First-principles data

BaFe2Se3 [No. 6], (100) slab, Se termination above Ba, Se and 2 Fe, from the bulk band edges by HSE06 => ionisation energy 5.29 eV
monoclinic hafnium dioxide [No. 14], Sr–Y defect pair (Sr(Hf)–Y(Hf)) by PBE0 (remark: the host may rearrange around Sr_Hf–Y_Hf(-1); the host may rearrange around Sr_Hf(0)) => association energy (positive if bound) for Sr(Hf)[0] + Y(Hf)[-] → (Sr(Hf)-Y(Hf))[-] 0.45 eV
USb2O6 [No. 12], (101) slab, O (out of SbO2) termination above O, SbO (out of SbO2) and U, from the bulk band edges by r²SCAN+rVV10 => ionisation energy 6.26 eV
CdZn4Se4S [Imm2], Se vacancy, site 4d at 0 0.3 0.27 by DD-RSH-CAM (remark: further charges may be stable) => (0/2+) level relative to the valence band maximum 1.85 eV, (0/2+) level's depth below the conduction band minimum 1.05 eV
2H-aluminium nitride, Ge dopant on an Al site by r2SCAN => metastable (0/+) level relative to the valence band maximum 4.56 eV, metastable (-/0) level relative to the valence band maximum 3.76 eV
Ba2Ti2Fe2As4O [No. 139], (001) slab, a half-occupied layer of Ba termination above As and Ti2O and, on the other side, a half-occupied layer of Ba termination above As and 2 Fe by r2SCAN => mean specific surface energy 0.65 J m⁻², average isotropic surface stress (positive = tensile) -0.1 N/m
antifluorite Li2Se [Fm-3m], (110) surface, ending in half a plane of Li2Se over Li2Se by r2SCAN => surface energy γ 0.45 J m⁻²
tetragonal cupric chromite [No. 141] by r2SCAN => net magnetic moment μ 0.00 μ_B/atom [lab value: net moment = 0.104 μB/atom (at 2 K, by SQUID magnetometry, on a powder)]
MgZn3Ga2 [Immm], (011) surface, ending in Zn over Mg by r2SCAN => E_vac − E_F 4.11 eV
anatase (titanium(IV) oxide), Al–Mg defect pair (Al(Ti)–Mg(Ti)) by HSE06 (remark: the host may rearrange around Al_Ti–Mg_Ti(+1); a lower state of Al_Ti–Mg_Ti(+1) may be missing; the host may rearrange around Mg_Ti(+1)) => association energy (positive if bound) for Al(Ti)[0] + Mg(Ti)[+] → (Al(Ti)-Mg(Ti))[+] 1.55 eV
LuNi4Cd [No. 216], (110) slab, LuNi2Cd termination above 2 Ni by r2SCAN => E_vac − E_F 3.84 eV
SrGa2Sb2O7 [No. 155], (01-12) slab, a half-occupied layer of O termination above Sb, from the bulk band edges by HSE06 => ionisation energy 6.74 eV
Sc4Co7Ge6 [No. 229], (110) slab, a half-occupied layer of Co termination above 2 Ge and, on the other side, a half-occupied layer of Co termination above Sc2CoGe2 by r2SCAN => mean specific surface energy 1.94 J m⁻², average isotropic surface stress (positive = tensile) 0.4 N/m
AlVO4 (aluminum orthovanadate) [No. 2], Mg dopant on an Al site, atomic position 2i: 0.46, 0.38, 0.71 by r²SCAN with HSE06 band edges (remark: further charges may be stable) => (-/0) level relative to the valence band maximum 1.16 eV, (-/0) level's depth below the conduction band minimum 3.55 eV
Mo2N [I41/amd], dilute Si solute by r2SCAN (remark: it replaces Mo; with a chemical potential of 0.0 eV for the replaced atom) => impurity solution energy relative to its pure element 0.81 eV
Pt2Al [No. 62], (210) slab, PtAl termination above Pt by r2SCAN => surface relaxation Δz of the outer Al atoms (relative to the slab center, outward positive) -0.06 angstrom, surface relaxation Δz of the outer Pt atoms (relative to the slab center, outward positive) -0.11 angstrom